Simulation summary

compound, space group, system, method, calculated smallest direct gap [eV], observed
W2Mo2SSe7, P3m1, -1% biaxial strain in the (0001) plane, GFN1-xTB (tight binding), 1.212, -
Ta2O5, Cmmm, +1% (001) biaxial strain, GW (G0W0 from PBE), 4.061, "unstrained Ta2O5 (Amm2): band gap 4.0 eV (powder, diffuse reflectance)"
ordered AlSe0.75S0.25, P3m1, +0.8% (0001) biaxial strain, GW (G0W0 from PBE), 3.151, -
CdZn2O3, Imm2, "ε_biax = +1.5% in the (001) plane, all other strains zero", HSE06@PBE, 1.698, -
YScAlN3, P3m1, -, WC, 1.417, -
RbCdF3, Pm-3m, -2.25% (110) biaxial strain, GW (G0W0 from PBE), 7.455, -
InGaSe2, P3m1, "+1.5% biaxial strain in the (0001) plane, other dimensions held", PBEsol+D3(BJ), 0.224, -
rock-salt NaH, -, -1.5% (001) biaxial strain, DFT (PBEsol), 4.559, -
ordered Hf0.5Zr0.5SiO4, I-4, -, HSE06 hybrid DFT, 6.255, -
W4S5Se3, P3m1, -, HSE06@PBE, 1.802, -
SiO2, I41/amd, at a pressure of 4 GPa, HSEsol, 9.211, "SiO2 (P42/mnm) at ambient pressure: optical gap 8.75 eV (single crystal, 290 K, optical absorption threshold)"
GaS, -, "two-dimensional crystal, uniaxial ΔL/L_0 = -0.5% along the in-plane direction orthogonal to a shortest lattice vector", HSE06@PBE, 3.380, -
InN, F-43m, -, PBE0, 1.037, "band gap 0.61 eV (zincblende, direct)"
smithsonite (ZnCO3), R-3c, "-3.6% uniaxial strain along [0001], other dimensions held", WC, 4.658, -
WMoSTe3, P3m1, -, rev-vdW-DF2, 0.425, -
CePbGa2O6, R32, uniaxial strain ∥ [0001]: -2.25%, HSE06 hybrid DFT, 1.393, -
MgSnN2, P3m1, lattice parameters set to MgGeN2 values, r2SCAN meta-GGA, 0.715, "unstrained MgSnN2 (alloy, Fm-3m): band gap 2.3 eV"
Hf3SnS8, P-3m1, -, PBE0@PBE, 3.254, -
CaSi6N8, Imm2, -, mBJ, 4.805, -
ordered In0.25Al0.75Sb, Pmm2, -2.25% (100) biaxial strain, DFT (PBE), 0.816, -
ScInN2, R-3m, "+1.5% uniaxial strain along [0001], other dimensions held", GW (G0W0 from PBE), 2.838, -
B1 MgSe, -, -, GW (G0W0 from PBEsol), 3.817, "MgSe (zinc blende, F-43m): band gap 4.05 eV (300 K)"
In3Ga3WO12, R3, -2% (0001) biaxial strain, DFT-LDA, 2.145, -
SnZnSSe, -, two-dimensional crystal, HSEsol, 1.129, -